zinc-blende ZnSe [F-43m], (110) surface, 10.0 Å film by BLYP+D3(BJ) -> surface energy γ 0.76 J m-2 [experiment: surface energy = 0.6 J/m² ((110) face, fracture energy, fracture experiments)]
Hf2ZrSn3N8 [No. 12] by PBEsol -> ρ 8.224 g cm⁻³, average nearest-neighbor distance ⟨d_NN⟩ 2.116 angstrom, lattice parameter along the a axis 11.04 angstrom, unit-cell parameter b 6.407 angstrom, c lattice constant 6.379 angstrom, interaxial angle β in the conventional cell 124.9 °
Cs3BrI2 [No. 65] by PBEsol -> hole effective mass m_h* harmonically averaged over directions 0.880 mₑ, Voigt–Reuss–Hill shear modulus 8.23 GPa, Young's modulus (Voigt–Reuss–Hill average) 20.54 GPa
In2GaAl3Sb6 [Cm] by PET-OMat-S (machine-learned potential) -> atomic volume 32.2 Å³ per atom
cadmium diarsenide [No. 98], neutral H(i) defect, calculated in a cell of 24 atoms by r2SCAN -> largest host-atom relaxation distance 0.558 angstrom
Hf2CO (10-10) [No. 166], film 5.6 angstroms in thickness by PBE -> N(E) within ~0.2 eV of E_F 0.465 states/eV per atom
YNbO4 [P21], (100) surface, 10.2 Å film by SevenNet-0 (machine-learned potential) -> surface energy γ 0.85 J m-2
InGa3N4 [No. 8] by PBEsol -> calculated E_gap 0.99 eV [experiment: InGa3N4 (alloy, P63mc): band gap = 2.55 eV (film, 105 nm, 295 K, optical transmission)]